GFN1-xTB (tight binding) predicts that hexagonal diamond Sn has an average volume per atom of 34.5 A^3/atom. In the lab, Sn (I41/amd) shows a volume of 27.05 Å³/atom (diffraction).
PBE+D3(BJ) predicts that Bi6Se5Te in P3m1, no. 156 has an average volume per atom of 29.8 A^3/atom.
DFT-r2SCAN gives ZrTi4Nb3N8 in R3m (at 20 GPa) an average volume per atom of 9.7 A^3/atom.
PET-OMAD-S (machine-learned potential) predicts that O5TiW in I4mm, no. 107 has an average volume per atom of 17.4 A^3/atom.
DFT-r2SCAN predicts that NbN in I41md (-0.75% biaxial strain in the (001) plane) has an average volume per atom of 10.7 A^3/atom. Measurements on unstrained NbN (Fm-3m) find a volume of 10.52 Å³/atom (diffraction).
r2SCAN+D4 predicts that CCsN in Amm2, no. 38 has an average volume per atom of 25.2 A^3/atom.
r2SCAN+D3(BJ)-ATM predicts that Ga3O6Y in R3, no. 146 (biaxially strained by -2% in the (0001) plane) has an average volume per atom of 10.3 A^3/atom.
Stillinger-Weber (force field) gives Cd4SSe2Te in P3m1, no. 156 (biaxially strained by -1.5% in the (0001) plane) an average volume per atom of 27.8 A^3/atom.
DFT-PBEsol gives FeN2W in P-6m2, no. 187 an average volume per atom of 9.3 A^3/atom.
DFT-r2SCAN gives InLiY6 in P-6m2, no. 187 an average volume per atom of 29.5 A^3/atom.
GFN1-xTB (tight binding) gives ordered Zr0.25Ti0.75N in Cmmm, no. 65 (biaxially strained by +0.8% in the (001) plane) an average volume per atom of 9.4 A^3/atom.
DFT-PBE predicts that Cl4CuI2Sr2 in I4/mmm, no. 139 has an average volume per atom of 34.8 A^3/atom.
DFT-r2SCAN gives HfNbSi4Ti2 in Pmmm, no. 47 (remark: doubtful: the cell's symmetry or starting geometry may have kept it from a lower structure) an average volume per atom of 15.6 A^3/atom.
PBE+D3(BJ) predicts that TaNbW2Se8 in Pmm2 has an average volume per atom of 20.5 A^3/atom.
PET-OMAD-S (machine-learned potential) gives BaO6PbTi2 in P4/mmm, no. 123 (under 10 GPa) an average volume per atom of 11.7 A^3/atom.
rev-vdW-DF2 gives MoNbSe3Te in P3m1, no. 156 (biaxially strained by +1% in the (0001) plane) an average volume per atom of 22.7 A^3/atom.
DFT-PBEsol predicts that O6Pb2SnTi in Pmm2, no. 25 (biaxially strained by +0.75% in the (001) plane) has an average volume per atom of 13.2 A^3/atom.
PET-OMat-S (machine-learned potential) gives C3Pb2Si3Sn2 in R3m, no. 160 an average volume per atom of 18.6 A^3/atom.
r2SCAN+rVV10 predicts that PbBr2 in Pnma (+1% uniaxial strain along [100]) has an average volume per atom of 35.9 A^3/atom.
DFT-PBEsol predicts that ordered Hf0.75Zr0.25O2 in Pmm2, no. 25 (biaxially strained by +2.25% in the (100) plane) has an average volume per atom of 11.2 A^3/atom.
PBE+D3(BJ) predicts that PtS4Zr in P2/m, no. 10 (biaxially strained by -1.6% in the (100) plane) has an average volume per atom of 19.3 A^3/atom.
PET-OMat-S (machine-learned potential) gives ordered Sn0.5Si0.5O2 in Cmmm, no. 65 (+0.5% strain applied along the [001] axis) an average volume per atom of 10.2 A^3/atom.
PET-OMat-S (machine-learned potential) gives NbRb3Se4 in I-42m, no. 121 (under 1.5 GPa) an average volume per atom of 42.8 A^3/atom.
DFT-PBEsol predicts that CoHf4Ir3Sb4 in P-43m, no. 215 (+3% strain applied along the [111] axis) has an average volume per atom of 20.1 A^3/atom.